Computed values

crystal & space group & system & experiment & method & remark & result \\
\hline
Ge$_3$Sn & P6$_3$mc, no. 186 & ε_[0001] = -1.5%, uniaxial & - & PBE & - & volume per atom 26.6 Å^3/atom \\
GeI$_3$Rb & P2$_1$/m, no. 11 & - & - & PBE & - & formation energy from the elements -0.93 eV/atom \\
CuOSSc & Pmm2, no. 25 & - & - & MACE-MPA-0 (machine-learned potential) & - & formation energy from the elements -1.73 eV/atom \\
C$_2$GeSi$_{11}$ & R3m, no. 160 & ε$_{biax}$ = -2.4% in the (0001) plane & - & PBEsol & - & out-of-plane strain normal to (0001) 1.342 % \\
alpha-quartz O$_2$Si & - & ε_[0001] = +3%, uniaxial & O2Si (amorphous): electron mass 0.5 m_e (film, tunnelling effective mass, thermally grown thin oxide, Fowler-Nordheim tunnelling) & GLLB-SC & - & electron effective mass 0.56 m₀ \\
Gd$_2$O$_2$Te & I4/mmm, no. 139 & - & volume 19.67 Å³/atom (diffraction) & PET-OMat-S (machine-learned potential) & - & volume per atom 20.0 Å^3/atom \\
SiGe & P-6m2 & - & - & PBE & - & B$_0$ 74 GPa \\
cubic AlLaO$_3$ & Pm-3m, no. 221 & uniaxial [110] strain of +3%, laterally clamped & - & r2SCAN+D3(BJ) & - & hole effective mass (harmonic mean over directions) 0.928 m₀; total energy per atom referenced to zero strain 12.13 meV per atom; σ (uniaxial, tension positive) 11.61 GPa \\
O$_9$Pb$_3$Ti$_2$Zr & Pm, no. 6 & ε_[001] = -1.6%, uniaxial & - & PBEsol & - & volume per atom 13.1 Å^3/atom \\
CaCuO$_2$ & Cmcm, no. 63 & at the lattice parameters of SrCuO$_2$ & - & r2SCAN & - & D(E) averaged from about 0.2 eV below to about 0.2 eV above E$_F$ 0.177 states/eV per atom \\
Sn2InN & P63/mmc & on the lattice of Ti2InN & - & PBEsol & - & D(E) averaged from about 0.2 eV below to about 0.2 eV above E$_F$ 0.283 states/eV per atom \\
Ti3NbC4 & P-43m & +1% uniaxial strain along [110] & - & GFN1-xTB (tight binding) & - & volume per atom 12.0 Å^3/atom \\
C$_3$Si$_5$ & R3m, no. 160 & pressurized to 3 GPa & - & GFN1-xTB (tight binding) & doubtful: it relaxed to a cell whose proportions differ from the given one's by over 8% & volume per atom 13.0 Å^3/atom \\
BrInO$_3$Sn & Pmmm, no. 47 & - & - & PBEsol & - & lattice parameter a 3.596 Å; b 4.001 Å; length of lattice vector c 6.594 Å; ρ 6.325 g/cc; avg. NN distance r$_{NN}$ 2.116 Å; shortest In–X distance (X in the first shell) 2.001 Å \\
cubic BaO$_3$Ti & Pm-3m, no. 221 & ε_[111] = -3.6%, uniaxial & - & PET-OMAD-S (machine-learned potential) & - & total energy per atom referenced to zero strain 16.02 meV per atom; σ (uniaxial, tension positive) -11.48 GPa \\
AuInSe$_2$ & I4/mcm, no. 140 & at the lattice parameters of TlInSe$_2$ & - & LDA (VWN) & doubtful & D(E) averaged from about 0.2 eV below to about 0.2 eV above E$_F$ 0.270 states/eV per atom \\
Ge$_2$Na$_6$Zn & C2/m, no. 12 & - & - & r2SCAN & - & ρ 2.612 g/cc; avg. NN distance r$_{NN}$ 2.817 Å; lattice parameter a 9.673 Å; b 5.190 Å; length of lattice vector c 8.964 Å; β (conventional cell) 100.0 degrees \\
AuLa$_2$Zn & P4/mmm, no. 123 & - & - & PBEsol & - & formation energy from the elements -0.50 eV/atom \\
fluorite TiO2 & Fm-3m & - & TiO2 (anatase, I41/amd): electron mass 1 m_e (approximate) & LDA & - & electron effective mass 0.63 m₀ \\
Al2NP & Pmc21 & - & - & PBE+D4 & - & B$_0$ 127 GPa \\
AlAs$_2$Ga$_2$P & Imm2, no. 44 & - & - & PET-OMat-S (machine-learned potential) & without LO-TO splitting & ω$_{max}$(Γ) 403 cm⁻¹ \\
Co$_2$NiSi$_2$Ti & P2$_1$/c, no. 14 & +2.4% [100]/[010] shear strain & - & PBEsol & - & D(E) averaged from about 0.4 eV below to about 0.4 eV above E$_F$ 0.749 states/eV per atom; total energy per atom referenced to zero strain 2.044 meV per atom; shear stress 2.284 GPa \\
Hf$_2$O$_8$TiZr & C222, no. 21 & ε$_{biax}$ = +1.5% in the (001) plane & - & PBEsol & - & frequency of the lowest Γ-point optical mode (negative values denote imaginary frequencies) 100.2 cm⁻¹ \\
GaP & R-3m, no. 166 & - & GaP (F-43m): volume 20.24 Å³/atom (diffraction) & PBEsol & - & volume per atom 20.2 Å^3/atom \\
C$_5$GeSi$_4$ & P3m1, no. 156 & ε$_{biax}$ = +1% in the (0001) plane & - & PBEsol & - & calculated E$_{gap}$ 1.34 eV \\
HgS$_2$Zn & Cm, no. 8 & - & - & GLLB-SC & - & electron effective mass 0.12 m₀ \\
Nb$_2$S$_5$ & Pmmn, no. 59 & - & - & SevenNet-0 (machine-learned potential) & - & volume per atom 26.3 Å^3/atom \\
rhombohedral Ce1 H6 La1 & R-3m & +1.5% biaxial strain in the (11-20) plane & - & PBE & doubtful & D(E) averaged from about 0.2 eV below to about 0.2 eV above E$_F$ 0.887 states/eV per atom \\
CTaZr & P3m1, no. 156 & - & - & PBE & without LO-TO splitting & ω$_{max}$(Γ) 586 cm⁻¹ \\
MgZnO2 & P3m1 & -1.5% biaxial strain in the (0001) plane & - & PBEsol & without LO-TO splitting & ω$_{max}$(Γ) 549 cm⁻¹ \\
CsCl-type CuZr & - & - & - & PBE & - & volume per atom 17.5 Å^3/atom \\
GeSiTiZr & Pm, no. 6 & ε_[010] = -0.8%, uniaxial & - & SevenNet-l3i5 (machine-learned potential) & - & volume per atom 17.1 Å^3/atom \\